Simulation summary

crystal  symmetry  system  theory  remark  result  measured
NaAlSi  -  (100) film, about 8 Å thick, with Tl for the outermost Al  r2SCAN+D3(BJ)  doubtful  density of states within about 0.2 eV of the Fermi energy 0.329 states/eV per atom  -
WMo3S8  Pmm2, no. 25  V_S^{0} (site 1 of 4), 24-atom cell, chemical potentials of the pure elements  rev-vdW-DF2  -  E_f 3.4 eV  -
K5Sr2As3  Fmmm  -  PBE  -  a-axis length 7.734 angstrom; lattice parameter b 7.735 angstrom; unit-cell parameter c 24.67 angstrom  -
RbBe2BO3F2  R32  neutral F vacancy, 36-atom cell, from the pure elements  AM05  doubtful: it includes the strain energy of another functional's geometry  E_f 6.6 eV  -
wurtzite CdTe  P63mc, no. 186  -  LDA  -  calculated band gap 0.7 eV  CdTe (P63mc): band gap 1.47 eV (film, UV-Vis absorption)
YIn2Ga3N6  P31m, no. 157  -  PBEsol  doubtful  hole effective mass (harmonic mean over directions) 2.086 m_e  -
bcc V  -  -  PBEsol  -  V/N 13 A^3/atom  volume 13.78 Å³/atom (diffraction)
InGa2Al3N6  Cm, no. 8  V_Al^{0} (site 1 of 3), supercell size: 36 atoms  PBE  -  net spin magnetisation per cell 3.001 μB; max. atomic spin moment m_s 0.439 μB  -
zinc-blende GaP  F-43m, no. 216  Pb_Ga, site fraction 1/16  PBE+D3(BJ)  -  calculated largest eigenvalue gap in the neighborhood of the Fermi level 0.805 eV; calculated highest occupied to lowest unoccupied eigenvalue gap 0.000 eV  GaP (F-43m): band gap 2.25 eV (p-type)
PbSnSe2  P4/nmm, no. 129  (100) facet, thickness t = 6.5 Å  LDA  -  conduction band minimum below the vacuum level 4.3 eV  -
WMoSe2Te2  P3m1, no. 156  V_Te^{0} (next to 3 Mo), 24-atom cell, chemical potentials of the pure elements  SevenNet-l3i5 (machine-learned potential)  doubtful: it includes the strain energy of another functional's geometry  E_f 1.7 eV  -
In3GaP2As2  Cm  (010) surface, 6.2 Å film  HSE06@PBE  -  VBM depth below vacuum 5.4 eV  -
HfMo  Cmmm  (010) surface, 9.8 Å film  PBE  -  work function Φ 4.1 eV  -
ullmannite-type PdSbSe  -  (001) facet, thickness t = 12.6 Å  r2SCAN+rVV10  -  density of states within about 0.2 eV of the Fermi energy 0.298 states/eV per atom  -
MnNi2  -  (110) film, about 8 Å thick, with Li for the outermost Ni  PBEsol  -  density of states within about 0.2 eV of the Fermi energy 0.709 states/eV per atom; electron spin polarization in an energy window around E_F -38.84 %; max. atomic spin moment m_s 3.498 μB  -
GaBP2  P3m1  (11-20) surface, 5.2 Å film  PBEsol  -  mean NN distance 2.026 angstrom; distance between the top and bottom atomic planes of the slab 4.053 angstrom; smallest interatomic separation 1.895 angstrom  -
PtSeTe  P3m1  (11-20) surface, 5.9 Å film  PET-OMat-S (machine-learned potential)  -  surface energy σ 0.7 J/m2  -
NbMo3As4  Pm, no. 6  P_As (site 1 of 4), -1% biaxial strain in the (001) plane (indexed on the ordered cell), 1 in 16  PBEsol  -  ΔE_sub -0.7 eV  -
B31 NiSi  -  (100) facet, thickness t = 5.1 Å  SevenNet-l3i5 (machine-learned potential)  -  surface energy σ 2.0 J/m2  -
ScTaC2  R-3m, no. 166  -  PBE  -  a-axis length 3.201 angstrom; unit-cell parameter c 15.93 angstrom  -
Co3Ge2  P-6m2, no. 187  (11-20) facet, thickness t = 5.8 Å  PBEsol  -  density of states within about 0.2 eV of the Fermi energy 1.109 states/eV per atom; electron spin polarization in an energy window around E_F -49.18 %; max. atomic spin moment m_s 1.074 μB  -
Cd3S2Se  P3m1, no. 156  -  PBE0  -  calculated largest eigenvalue gap in the neighborhood of the Fermi level 2.313 eV; calculated highest occupied to lowest unoccupied eigenvalue gap 2.313 eV  -
MnS  Fm-3m  (001) surface, 14.9 Å film  PBEsol  not the ground state; doubtful: the reference from which the result counts may be unsound  surface energy σ 0.4 J/m2  -
C49 HfSi2  -  (110) facet, thickness t = 7.1 Å  PBE  -  density of states within about 0.2 eV of the Fermi energy 0.428 states/eV per atom  -
TiNbRu2  P4/mmm  (110) surface, 6.5 Å film  LDA  -  density of states within about 0.2 eV of the Fermi energy 0.781 states/eV per atom  -
Cu3Sn  -  (0001) surface slab, ≈8 Å thick, Sn → Ir substitution at the outermost Sn sites  WC  -  work function Φ 5.0 eV  -
Pt2Co5Ni  Immm, no. 71  -  PBEsol  -  density of states within about 0.4 eV of the Fermi energy 1.137 states/eV per atom; electron spin polarization in an energy window around E_F -59.96 %; max. atomic spin moment m_s 1.835 μB; ΔH_mix relative to PtNi3 (Cmmm) and PtCo3 (Cmmm) -4.684 meV atom⁻¹  -
Fe4Co  C2/m  (001) surface, 10.3 Å film  PBEsol  doubtful  surface energy σ 4.0 J/m2  -
Pb2SnSe3  Immm, no. 71  (100) facet, thickness t = 6.4 Å  r2SCAN  doubtful  work function Φ 4.3 eV  -
InAl2GaAs3Sb  Cm, no. 8  (010) facet, thickness t = 10.4 Å  PBE0@PBE  -  calculated band gap 2.0 eV  -
TaW3S8  P-6m2  Sb substituting for S (site 1 of 4), 12.5% Sb  rSCAN  -  density of states within about 0.4 eV of the Fermi energy 0.288 states/eV per atom  -
Al3N2As  Cm  -  PBE  -  density of states within about 0.4 eV of the Fermi energy 0.138 states/eV per atom  -